Computed values

Crystal & Space group & Case & Theory & Remark & Result & expt. \\
\hline
Hf5C2N3 & R-3m & - & DFT (LDA) & - & density of states N(E) averaged over approximately E$_{F}$ ± 0.2 eV 0.225 states/eV per atom & - \\
Ga$_{4}$Se$_{3}$S & Cm, no. 8 & - & r2SCAN+D3(BJ) & doubtful & conduction-band effective mass 0.39 mₑ & - \\
titanium(IV) oxide-B & - & - & optB88-vdW & - & heat of formation -3.50 eV/atom & TiO2 (TiO2 type): formation enthalpy -945 kJ/mol \\
Ga$_{2}$InSc$_{2}$N$_{5}$ & Immm, no. 71 & - & DFT (r2SCAN) & - & conduction-band effective mass 0.55 mₑ & - \\
rosiaite-type strontium metaantimonate & - & -1% strain applied along the [0001] axis & HSE06@PBE & - & calculated minimum direct band gap 4.900 eV & - \\
TiHfC2 & R3m & - & DFT (LDA) & - & volume per atom 13.9 A^3/atom & - \\
AlB5N6 & P-62m & +4.5% biaxial strain in the (0001) plane & DFT (r2SCAN) & - & calculated minimum direct band gap 3.637 eV & - \\
Zn$_{3}$MgO$_{4}$ & Cm, no. 8 & uniaxially strained by +1% along [001], zero transverse strain & HSE06@PBE & - & calculated minimum direct band gap 3.088 eV & Mg0.25Zn0.75O (alloy, wurtzite, P63mc): band gap 3.8 eV (film, 300 K, optical absorption) \\
Co$_{4}$Mn$_{2}$GeSb & R-3m, no. 166 & -3% biaxial strain parallel to (0001) & DFT (LDA) & - & relative change in the (0001) interplanar spacing 2.795 % & - \\
Zn$_{2}$MgO$_{3}$ & P3m1, no. 156 & under an applied pressure of 12 GPa & PET-MAD-S 1.6 (machine-learned potential) & - & volume per atom 11.0 A^3/atom & - \\
Al$_{6}$CuRu$_{2}$ & C2/m, no. 12 & - & DFT (r2SCAN) & - & density of states N(E) averaged over approximately E$_{F}$ ± 0.2 eV 0.201 states/eV per atom & - \\
barium ferroniobate & Fm-3m, no. 225 & - & DFT (PBEsol) & - & transverse wave speed c$_{T}$ in a polycrystalline solid 2.994 km s⁻¹; Debye temperature Θ$_{D}$ from the average sound velocity 423.7 K & - \\
Bi$_{3}$AlGa$_{2}$ & P-3m1, no. 164 & - & DFT (PBE) & - & heat of formation 0.13 eV/atom & - \\
2H-copper(I) aluminate & P6$_{3}$/mmc, no. 194 & - & DFT (PBEsol) & without LO-TO splitting & highest Γ-point phonon frequency 835 1/cm & CuAlO2 (rhombohedral delafossite, R-3m): highest zone-centre phonon 767.2 cm⁻¹ (Raman spectroscopy) \\
HfZrCN & P3m1 & +1.2% uniaxial strain along [1-100] & DFT (PBEsol) & - & density of states N(E) averaged over approximately E$_{F}$ ± 0.2 eV 0.323 states/eV per atom; average electron speed at the Fermi level 5.022 10⁵ m/s; strain energy 2.203 meV per atom; longitudinal stress in uniaxial tension (+) or compression (−) 5.002 GPa & - \\
AuHfSiP & P4/nmm, no. 129 & - & DFT (PBEsol) & - & calculated band gap 0.00 eV & - \\
PtHfS$_{4}$ & P3m1, no. 156 & - & r2SCAN+D3(BJ) & - & isotropic shear modulus μ (Hill approximation) 27.26 GPa; Hill Young's modulus E$_{H}$ 67.98 GPa; elastic stiffness constant C$_{11}$ 171.4 GPa; elastic stiffness constant C$_{12}$ 42.91 GPa; elastic stiffness constant C$_{13}$ 13.82 GPa & - \\
TiZrSe$_{4}$ & - & ultrathin sheet, ε$_{biax}$ = -1% in plane & DFT (LDA) & - & density of states N(E) averaged over approximately E$_{F}$ ± 0.2 eV 0.209 states/eV per atom; strain energy 2.209 meV per atom; average in-plane stress σ$_{2D}$ (+ tensile, − compressive) -0.836 N/m & - \\
MoTiC$_{2}$ & P4/mmm, no. 123 & - & WC & - & density of states N(E) averaged over approximately E$_{F}$ ± 0.2 eV 0.406 states/eV per atom; average electron speed at the Fermi level 6.260 10⁵ m/s & - \\
ZnMgO$_{2}$ & P3m1, no. 156 & +1.5% biaxial strain parallel to (0001) & rSCAN & - & calculated minimum direct band gap 2.308 eV & ZnMgO2 (alloy, P63mc): band gap 4.5 eV (film) \\
AlIn$_{2}$Sb$_{3}$ & Imm2, no. 44 & - & PET-OMat-S (machine-learned potential) & - & volume per atom 34.2 A^3/atom & - \\
In$_{3}$I$_{2}$Br & P-6m2, no. 187 & - & DFT (PBE) & - & bulk modulus 15 GPa & - \\
gallium monosulfide & P6$_{3}$/mmc, no. 194 & NiAs-type before relaxation & PBE+D3(BJ) & - & density of states N(E) averaged over approximately E$_{F}$ ± 0.2 eV 0.284 states/eV per atom; average electron speed at the Fermi level 8.320 10⁵ m/s; energy relative to the P63mc phase 245.3 meV per atom & - \\
L12 trinickel silicide & - & - & DFT (LDA) & doubtful & density of states N(E) averaged over approximately E$_{F}$ ± 0.2 eV 0.461 states/eV per atom & - \\